Simulation summary

HSE06@PBE predicts that scheelite-type CaMoO4 has a calculated electronic band gap of 5.22 eV. Measurements on CaMoO4 (I41/a) find a band gap of 4.5 eV (tetragonal scheelite, single crystal, optical absorption).
GAM predicts that In3Ga4Sb3As4 (R3m, no. 160) (at 1.5 GPa) has a calculated electronic band gap of 0.00 eV.
DD-r²SCANH predicts that InSO3H (P-1, no. 2) has a calculated electronic band gap of 4.18 eV.
LDA gives TiNi5 (P63/mmc, no. 194) a calculated electronic band gap of 0.00 eV.
HSE06 gives Fe7Pd9 (I4/mmm, no. 139) (+1% biaxial strain in the (110) plane) (remark: not the ground state) a calculated electronic band gap of 0.00 eV.
HSE06+D3(BJ) gives Hf3ZrS8 (R-3m) a calculated electronic band gap of 1.68 eV.
MS1 predicts that AsSbSTe2 (Cm, no. 8) (on the lattice of InSbSTe2) (remark: doubtful: it relaxed to a cell whose proportions differ from the given one's by over 8%) has a calculated electronic band gap of 0.09 eV.
B1WC gives BaAu2HfSe4 (I222, no. 23) a calculated electronic band gap of 2.12 eV.